Simulation summary

Compound & Symmetry & System & measured & Functional & Remark & Result \\
\hline
orthorhombic Co$_4$SiGe & No. 31 & fixed Ru$_4$SiGe cell & - & TASK & - & DOS near E$_F$ (about ±0.4 eV) 0.861 states/eV per atom; spin polarization around the Fermi energy -63.58 %; largest single-site spin moment (m$_{max}$) 1.828 Bohr magnetons \\
cubic perovskite BaMoO$_3$ & - & - & - & r²SCAN & - & DOS near E$_F$ (about ±0.4 eV) 0.406 states/eV per atom \\
orthorhombic TaCoTe$_5$ & No. 63 & - & - & HSE & doubtful & DOS near E$_F$ (about ±0.4 eV) 0.333 states/eV per atom \\
monoclinic Pt$_2$NiAgTi$_8$ & No. 10 & - & - & GGA-PBEsol & - & DOS near E$_F$ (about ±0.4 eV) 1.307 states/eV per atom \\
trigonal NbMoSi$_2$C$_4$ & No. 156 & P3m1 ordered phase, 40% dissimilar pairs & - & GGA-PBEsol & - & DOS near E$_F$ (about ±0.4 eV) 0.462 states/eV per atom \\
tetragonal Pd$_9$AlSn$_2$ & No. 123 & - & - & N12 & - & DOS near E$_F$ (about ±0.4 eV) 0.602 states/eV per atom \\
orthorhombic SiCoGe & No. 62 & +1% strain applied along the [010] axis & - & r²SCAN & - & DOS near E$_F$ (about ±0.4 eV) 0.574 states/eV per atom; E(ε) − E(0) 0.803 meV/atom; applied uniaxial stress (σ > 0 for tension) 1.828 GPa \\
tetragonal InGaSe$_2$ & No. 123 & - & - & r2SCAN-L & - & DOS near E$_F$ (about ±0.4 eV) 0.380 states/eV per atom \\
FePt6Ni & P4/mmm & +4.5% biaxial strain in the (001) plane & - & HLE17 & - & DOS near E$_F$ (about ±0.4 eV) 1.173 states/eV per atom; spin polarization around the Fermi energy -24.23 %; largest single-site spin moment (m$_{max}$) 3.399 Bohr magnetons \\
tetragonal Sr$_4$WSnO$_8$ & No. 123 & +3% strain applied along the [100] axis & - & GGA-PBEsol & - & DOS near E$_F$ (about ±0.4 eV) 0.228 states/eV per atom; E(ε) − E(0) 8.642 meV/atom; applied uniaxial stress (σ > 0 for tension) 6.099 GPa \\
tetragonal HfCo$_2$Al & No. 123 & - & - & r²SCAN & - & DOS near E$_F$ (about ±0.4 eV) 0.339 states/eV per atom; spin polarization around the Fermi energy 57.47 %; largest single-site spin moment (m$_{max}$) 0.841 Bohr magnetons \\
tetragonal Ca$_7$Bi$_3$O$_2$ & No. 139 & ε$_{biax}$ = +0.8% in the (001) plane & - & LDA & - & DOS near E$_F$ (about ±0.4 eV) 0.474 states/eV per atom \\
monoclinic TiPt$_3$S$_3$Te$_4$Se & No. 8 & ε$_{biax}$ = +2.4% in the (100) plane & - & TM & - & DOS near E$_F$ (about ±0.4 eV) 0.329 states/eV per atom \\
trigonal In$_3$AsSb$_2$ & No. 164 & +1.6% strain applied along the [0001] axis & - & BLYP & - & DOS near E$_F$ (about ±0.4 eV) 0.545 states/eV per atom \\
TaTi4S6Se4 & P3m1 & on the lattice of TaSn4S6Se4 & - & HSE & - & DOS near E$_F$ (about ±0.4 eV) 0.312 states/eV per atom \\
orthorhombic Ti$_2$NbMoS$_8$ & No. 25 & +2% strain applied along the [100] axis & - & mBEEF & - & DOS near E$_F$ (about ±0.4 eV) 0.342 states/eV per atom \\
CoNiV4Se8 & P-1 & at 15 GPa & - & r²SCAN & - & DOS near E$_F$ (about ±0.4 eV) 0.590 states/eV per atom \\
rhombohedral Pd$_4$In$_3$ & No. 148 & - & - & r2SCAN+SOC & - & DOS near E$_F$ (about ±0.4 eV) 0.348 states/eV per atom \\
monoclinic MnFeCo$_3$Ni$_3$ & No. 12 & - & - & GGA-PBEsol & - & DOS near E$_F$ (about ±0.4 eV) 1.216 states/eV per atom; spin polarization around the Fermi energy -6.32 %; largest single-site spin moment (m$_{max}$) 2.703 Bohr magnetons \\
tetragonal CrRh$_2$Pb & No. 139 & ε$_{biax}$ = +2% in the (001) plane & - & TM & - & DOS near E$_F$ (about ±0.4 eV) 0.636 states/eV per atom; largest single-site spin moment (m$_{max}$) 3.084 Bohr magnetons \\
cubic ZrB$_{12}$ & No. 225 & ε$_{biax}$ = -1.2% in the (111) plane & - & LDA & - & DOS near E$_F$ (about ±0.4 eV) 0.100 states/eV per atom \\
pyrochlore Lu$_2$V$_2$O$_7$ & - & pressurized to 4 GPa & Lu2V2O7 (Fd-3m) at ambient pressure: ordered moment 0.95 μB (powder, for V, 5 K, SQUID saturation moment per V) & TASK & - & DOS near E$_F$ (about ±0.4 eV) 0.258 states/eV per atom; spin polarization around the Fermi energy 100 %; largest single-site spin moment (m$_{max}$) 1.124 Bohr magnetons \\
tetragonal Ta$_8$Ru$_3$In & No. 123 & - & - & BEEF-vdW & - & DOS near E$_F$ (about ±0.4 eV) 0.911 states/eV per atom \\
tetragonal Sr$_4$Ir$_4$Ga$_2$PbGe & No. 107 & - & - & SCAN & - & DOS near E$_F$ (about ±0.4 eV) 0.460 states/eV per atom \\
monoclinic Cu$_2$CdSnS$_3$Se & No. 9 & - & - & r2SCAN+rVV10 & - & DOS near E$_F$ (about ±0.4 eV) 0.308 states/eV per atom \\
cubic FeNbF$_6$ & No. 225 & AFM, alternating (311) planes & - & vdW-DF2 & - & DOS near E$_F$ (about ±0.4 eV) 0.782 states/eV per atom; largest single-site spin moment (m$_{max}$) 3.518 Bohr magnetons \\
monoclinic Ni$_3$PtPd$_3$Al & No. 15 & - & - & HSE & - & DOS near E$_F$ (about ±0.4 eV) 0.300 states/eV per atom; spin polarization around the Fermi energy -21.97 %; largest single-site spin moment (m$_{max}$) 0.950 Bohr magnetons \\
trigonal WNbSeTe$_3$ & No. 156 & - & - & TM & - & DOS near E$_F$ (about ±0.4 eV) 0.497 states/eV per atom \\
orthorhombic TaW$_3$Se$_8$ & No. 44 & under uniaxial strain of +1.5% in the [100] direction, other dimensions fixed & - & r2SCAN+rVV10 & - & DOS near E$_F$ (about ±0.4 eV) 0.250 states/eV per atom \\
W2Te & C2/m & - & - & r²SCAN & - & DOS near E$_F$ (about ±0.4 eV) 0.512 states/eV per atom \\
Zr10CrW & P-1 & -0.8% biaxial strain in the (001) plane & - & GGA-PBEsol & - & DOS near E$_F$ (about ±0.4 eV) 1.351 states/eV per atom; E(ε) − E(0) 1.342 meV/atom; mean biaxial stress (tension positive) -1.302 GPa \\
trigonal Zr$_2$Pt$_2$Se$_5$Te$_3$ & No. 156 & ε$_{biax}$ = -2.4% in the (0001) plane & - & TASK & - & DOS near E$_F$ (about ±0.4 eV) 0.209 states/eV per atom \\